| formula | symmetry | system | experiment | method | remark | result |
|---|---|---|---|---|---|---|
| trigonal ScGe₂SbTe₅ | P3m1, No. 156 | +1% uniaxial strain along [11-20], other dimensions held | - | PBE+D2 | - | me* 0.26 m_0 |
| ZnSiN2 | P-6m2 | - | - | revTPSS | - | density of states N(E) averaged over approximately EF ± 0.2 eV 0.261 states/eV per atom; Fermi velocity averaged over the Fermi surface 5.253 10⁵ m/s |
| cubic Ho₄CoAl₁₂ | Im3̄m, No. 229 | - | - | GGA-PBE | - | formation enthalpy -0.47 eV/atom |
| hexagonal close-packed Ru | - | at 2.5 GPa | Ru (hexagonal, P63/mmc) at ambient pressure: band gap 0 eV (a metal, no gap) | GGA-PBEsol | - | calculated energy band gap 0.00 eV |
| monoclinic YIn₄N₅ | C2/m, No. 12 | - | - | r2SCANh | - | calculated energy band gap 1.40 eV |
| cubic Li₂O | Pn3̄m, No. 224 | - | Li2O (Fm-3m): density 2.013 g/cm³ (given as specific gravity) | GGA-PBE | - | density 1.366 g/cc; average distance from each atom to its closest neighbor 1.807 Å; unit-cell parameter a 4.173 Å; average nearest-neighbor distance at the 2-coordinate Li site 1.807 Å |
| orthorhombic ordered Hf₀.₅Zr₀.₅SnO₄ | Pmmm, No. 47 | - | - | GGA-PBE | - | mean atomic volume 12.8 Å^3/atom |
| CdTiCl₆ | - | nanosheet, +1.6% biaxial strain in its plane | - | GGA-PBEsol | - | calculated energy band gap 2.02 eV |
| Cs2SnGeI6 | P4/m | -1% uniaxial strain along [001] | - | LAK | doubtful: it includes the strain energy of another functional's geometry | E(ε) − E(0) 1.672 meV/atom |
| rocksalt SnTe | Fm3̄m, No. 225 | - | density 6410 kg/m³ (rock salt, 300 K), a = 6.327 Å (NaCl type, tin-saturated) | rev-vdW-DF2 | - | density 6.331 g/cc; average distance from each atom to its closest neighbor 3.185 Å; unit-cell parameter a 6.369 Å; shortest interatomic distance involving Sn 3.185 Å |
| orthorhombic ScAlNb₂O₈ | C222, No. 21 | +1.2% biaxial strain in the (010) plane | - | GGA-PBEsol | doubtful | me* 0.48 m_0 |
| tetragonal YSc₂AlN₄ | I4/mmm, No. 139 | - | - | vdW-DF | - | direction-averaged hole mass mh (harmonic mean) 0.384 m_0 |
| monoclinic Na₂H₃CO₄F | P2₁/m, No. 11 | +1% biaxial strain in the (010) plane | - | mBJ | - | calculated energy band gap 8.55 eV |
| geikielite (MgTiO3) | R-3 | on the lattice of MgGeO3 | unstrained MgTiO3 (R-3): Debye temperature 687 K (from elastic constants, from the density and sound velocities measured by Liebermann); unstrained MgTiO3 (ilmenite structure, R-3): longitudinal speed of sound 8.38 km/s (polycrystal), transverse speed of sound 4.49 km/s (polycrystal) | rigid-ion Morse (force field) | - | c44 79.85 GPa; ν (Hill average) 0.310; longitudinal sound velocity vl (polycrystalline) 9.392 km s⁻¹; S-wave velocity of the polycrystalline material 4.929 km s⁻¹; Debye temperature from elastic constants 763.8 K |
| monoclinic FeNiBP | Pm, No. 6 | at 6 GPa | - | revPBE | - | density of states N(E) averaged over approximately EF ± 0.2 eV 0.539 states/eV per atom |
| NbMnCoAl | F-43m | - | - | rSCAN | - | calculated energy band gap 0.37 eV |